* trirutile CoSb2O6: r²SCAN+U average volume per atom 11.3 Å³/atom; vs experiment: volume 11.14 Å³/atom (diffraction)
* GdAu [Cmcm]: r²SCAN heat of formation -0.88 eV per atom
* PbSO3 [R3m]: r²SCAN+rVV10 heat of formation -1.37 eV per atom; vs experiment: PbSO3 (phase not stated): formation enthalpy -669.9 kJ/mol (298 K)
* Rb2Li2SiO4 [P-1]: an optimally tuned hybrid (PBE-based) tuned fraction of short-range exact exchange 32.9 %, spread of the Wannier function used for tuning 1.23 Å²
* Mn3Fe2Ga2 [I4/mmm]: r²SCAN largest atomic magnetic moment 3.46 μB, saturation magnetization 0.00 T, magnitude of the spin polarisation P at the Fermi energy 0.0 %, energy of the lowest non-ferromagnetic order relative to the ferromagnetic state -101.8 meV per magnetic atom
* AgAsF6 [R-3]: r²SCAN+U heat of formation -2.10 eV per atom
* WOCl3 [P-1]: r²SCAN+rVV10 bulk modulus K 22 GPa
* K2Pd3Se4 [Fddd], no spin: r²SCAN+rVV10 density 5.30 g/cm3, cohesive energy (E_coh) 3.67 eV per atom